{"formula": "Cd6SSe5", "sg": "R3", "xc": "SevenNet-l3i5 (machine-learned potential)", "elastic stiffness coefficient c44 [GPa]": 12.16, "Poisson's ratio from the Hill-averaged bulk and shear moduli": 0.365, "polycrystalline longitudinal elastic wave velocity v_l [km/s]": 3.537, "transverse acoustic velocity v_T in polycrystalline form [km/s]": 1.632, "Debye temperature Θ_D from the average sound velocity [K]": 177.6}
{"formula": "CdScS2Cl", "sg": "P2/m", "xc": "PBE", "hole effective mass m_h* harmonically averaged over directions [m0]": 0.536}
{"formula": "Ag2S", "sg": "Fm-3m", "xc": "PBEsol", "cell volume per atom [Å³/atom]": 18.8, "experiment": "Ag2S (P21/c): volume 17.97 Å³/atom (diffraction)"}
{"formula": "Ca3SSe2", "sg": "P-6m2", "xc": "r2SCAN+D4", "remark": "doubtful: it includes the strain energy of another functional's geometry", "E_f [eV/atom]": -2.28}
{"formula": "Hf2Zr2CN3", "sg": "R3m", "case": "+3% uniaxial strain along [0001]", "xc": "PET-OMat-S (machine-learned potential)", "cell volume per atom [Å³/atom]": 12.3}
{"formula": "CuCrS2", "sg": "R3m", "case": "+2% biaxial strain in the (0001) plane", "xc": "PBEsol", "perpendicular strain ε_⊥ along the (0001) normal [%]": -1.349}
{"formula": "PdZn", "sg": "R-3m", "xc": "PBE", "N(E) within ~0.2 eV of E_F [states/eV per atom]": 0.366}
{"formula": "VAl", "sg": "P-6m2", "case": "(0001) plane strained biaxially by +1.5%", "xc": "WC", "N(E) within ~0.2 eV of E_F [states/eV per atom]": 0.716, "mean magnitude of the group velocity on the Fermi surface [10⁵ m/s]": 3.607}
{"formula": "GeSi5", "sg": "C2/m", "case": "uniaxial [010] strain of -4.5%", "xc": "r2SCAN0", "theoretical E_g^dir [eV]": 1.615}
{"formula": "Sc4InN5", "sg": "R-3m", "xc": "PBE", "theoretical energy band gap [eV]": 0.47}
{"formula": "CuMnV2Te7", "sg": "C2", "xc": "PBEsol", "E_f [eV/atom]": 0.02}
{"formula": "chalcopyrite CuAlS2", "sg": "I-42d", "case": "uniaxial [100] strain of +1%", "xc": "PBE", "m_e* [m0]": 0.21, "experiment": "unstrained CuAlS2 (I-42d): electron mass 0.12 m_e (single crystal, exciton reflectivity analysis)"}